When hexagonal Ba3NP (space group No. 194) is calculated with DFT-HSE06, the atomic volume is 29.5 Å3/atom. We ran DFT-HSE06 on cubic Ag3TaSe4 (space group No. 215) and found that its calculated E_gap is 2.52 eV. We ran DFT-PBEsol on tetragonal SrAu2Si2 (space group No. 139) (on the lattice of SrCu2Si2) and found that its DOS near EF (about ±0.2 eV) is 0.251 states/eV per atom, its intraband plasma frequency ωp (isotropic average) is 5.803 eV, its intraband plasma frequency ωp (E ∥ ab) is 5.555 eV, its intraband plasma frequency ωp (E ∥ c) is 6.270 eV, its orientation-averaged ρλ product is 14.00 10⁻¹⁶ Ω m² and its ρ0λ within the basal plane is 15.62 10⁻¹⁶ Ω m². We ran DFT-HSE06 on orthorhombic FeO (iron(II) oxide) (space group No. 63) and found that its largest on-site spin moment is 3.601 Bohr magnetons. Measurements on FeO (Fm-3m) find an ordered moment of 4.03 μB (for Fe, for the composition Fe₀.₉₉O, at 8 K, by neutron diffraction, on a powder).